Computed values

Crystal & Symmetry & System & Method & Remark & Result & measured \\
\hline
trigonal Te & - & - & PBEsol+D3(BJ) & - & lowest optical phonon at the zone centre (negative if imaginary) 80.12 cm⁻¹ & - \\
WSSe & R3m, #160 & at 3 GPa & PBE+D3(BJ) & - & lowest optical phonon at the zone centre (negative if imaginary) 206.0 cm⁻¹ & - \\
TiNbO4 & P-4m2, #115 & - & MACE-MPA-0 (machine-learned potential) & - & lowest optical phonon at the zone centre (negative if imaginary) -118.3 cm⁻¹ & - \\
RuCoNi & P3m1, #156 & - & MACE-MPA-0 (machine-learned potential) & - & volume 12.2 Å³/atom & - \\
AlB5N6 & Cm, #8 & +1.6% biaxial strain in the (001) plane & MACE-MPA-0 (machine-learned potential) & - & energy relative to the unstrained cell 8.070 meV/atom; mean in-plane stress, positive in tension 11.77 GPa & - \\
Y3Ni13B2 & P6/mmm & - & GGA-PBEsol & - & density of states within about 0.4 eV of the Fermi level 0.777 states/eV per atom; spin polarisation near the Fermi level -11.37 %; largest spin moment on one atom 0.191 μB & - \\
ordered Mg0.5Zn0.5O & P4/mmm, #123 & -1.6% uniaxial strain along [110] & vdW-DF-cx & - & energy relative to the unstrained cell 1.727 meV/atom; uniaxial stress, positive in tension -3.624 GPa & - \\
Ba3CdTa2O9 & P-3m1, #164 & - & GGA-PBE & - & electron effective mass 0.97 m_e & - \\
zinc-blende SiGe & F-43m & - & r²SCAN & - & shear modulus (Hill average) 63.09 GPa; Young's modulus (Hill average) 152.2 GPa; energy relative to the P3m1 structure 2.83 meV/atom; Poisson's ratio (Hill average) 0.206; Vickers hardness (empirical estimate) 9.526 GPa & - \\
TiRuIrAl & P4mm, #99 & +2% uniaxial strain along [110], other dimensions held & GGA-PBE & - & energy relative to the unstrained cell 6.228 meV/atom; uniaxial stress, positive in tension 6.972 GPa & - \\
HfWZr2S8 & C2/m, #12 & - & GGA-PBE & - & mean distance from the W site to its 6 nearest neighbours 2.448 Å & - \\
GeZrTa2O8 & P-4m2, #115 & - & GGA-PBE & - & electron effective mass 0.77 m_e & - \\
cubic perovskite BaRuO3 & Pm-3m, #221 & - & revTPSS & - & density of states within about 0.2 eV of the Fermi level 0.362 states/eV per atom; spin polarisation near the Fermi level -21.80 %; largest spin moment on one atom 1.472 μB & - \\
PbGeSiN4 & Pm & - & GGA-PBE & - & mean distance from the Pb site to its 4 nearest neighbours 2.141 Å & - \\
GaSb & P63mc, #186 & on the lattice of InSb & GGA-PBE & - & elastic constant C44 17.94 GPa; Poisson's ratio (Hill average) 0.029; longitudinal speed of sound in a polycrystal 3.082 km/s; transverse speed of sound in a polycrystal 2.147 km/s; elastic Debye temperature 209.3 K & unstrained GaSb (F-43m): longitudinal speed of sound 4.26 km/s (298 K), transverse speed of sound 2.52 km/s, Debye temperature 266 K; unstrained GaSb (sphalerite, F-43m): Poisson's ratio 0.3 \\
Ta2O5 & Cmmm, #65 & +4.5% uniaxial strain along [100], other dimensions held & GGA-PBEsol & - & hole mass (harmonic mean over directions) 2.317 m_e; energy relative to the unstrained cell 29.45 meV/atom; uniaxial stress, positive in tension 14.78 GPa & - \\
ordered Rb0.5Li0.5NbO3 & R3, #146 & - & MACE-MPA-0+D3(BJ) (machine-learned potential) & - & lowest optical phonon at the zone centre (negative if imaginary) 83.51 cm⁻¹ & - \\
MgSiO3 & C2/m, #12 & at 6 GPa & HSE06@PBE & - & calculated band gap 6.58 eV & MgSiO3 (enstatite, Pbca) at ambient pressure: band gap 8.8 eV (300 K, normal-incidence specular reflectance) \\
ordered Ga1.5Al0.5O3 & Cm, #8 & +3% biaxial strain in the (001) plane & PET-MAD-S 1.6 (machine-learned potential) & - & energy relative to the unstrained cell 20.94 meV/atom; mean in-plane stress, positive in tension 10.60 GPa & - \\
Na4SnS4 & P-421c, #114 & -1% uniaxial strain along [110] & GGA-PBE & - & electron effective mass 0.32 m_e & - \\
AsI3 & R-3, #148 & - & PBE+D3 & - & volume 38.2 Å³/atom & volume 40.19 Å³/atom (diffraction) \\
HfZr3AlN3 & P-6m2, #187 & - & optB88-vdW & - & volume 14.3 Å³/atom & - \\
MgBi & P-6m2 & +2% biaxial strain in the (0001) plane, other dimensions held & r²SCAN & doubtful: it relaxed to a cell whose proportions differ from the given one's by over 8% & lowest optical phonon at the zone centre (negative if imaginary) 124.3 cm⁻¹ & - \\
Pb3Ge2Si & P3m1 & at 1 GPa & DFT-LDA & - & density of states within about 0.2 eV of the Fermi level 0.080 states/eV per atom & - \\
ordered VW0.5Mo0.5S4 & Pmm2, #25 & -0.75% biaxial strain in the (010) plane & PBE+D3(BJ) & - & volume 16.6 Å³/atom & - \\
SrZrSe3 & P63/mmc, #194 & at 0.5 GPa & RPBE & doubtful & density of states within about 0.2 eV of the Fermi level 0.194 states/eV per atom & - \\
Pb3ZrTi2O9 & Pmm2, #25 & -0.5% biaxial strain in the (001) plane & GGA-PBEsol & - & lattice constant a 3.938 Å; lattice constant b 11.71 Å; lattice constant c 4.335 Å; density 7.912 g/cm³; mean distance to the nearest neighbour 2.014 Å; shortest distance from Ti to its first shell of neighbours 1.754 Å & - \\
Ti4CN & I-4m2 & -0.5% biaxial strain in the (001) plane & PET-MAD-S 1.6 (machine-learned potential) & - & energy relative to the unstrained cell 0.837 meV/atom; mean in-plane stress, positive in tension -2.090 GPa & - \\
ordered Al0.5Ga0.5VSe4 & C2, #5 & -1.5% biaxial strain in the (001) plane & GGA-PBEsol & - & longest distance from Se to its first shell of neighbours 2.424 Å; strain normal to the (001) plane 1.060 % & - \\
KHF2 & I4/mcm, #140 & +1.5% uniaxial strain along [100] & HSE06@PBE & - & calculated smallest direct gap 9.812 eV & - \\
MoSiC2 & P3m1, #156 & +1.5% biaxial strain in the (0001) plane, other dimensions held & r²SCAN & - & density of states within about 0.2 eV of the Fermi level 0.439 states/eV per atom; energy relative to the unstrained cell 7.840 meV/atom; mean in-plane stress, positive in tension 7.132 GPa & - \\
ordered Zn0.5Cd0.5Se0.25Te0.75 & C2, #5 & - & GGA-PBEsol & doubtful & static dielectric constant 12.0 & - \\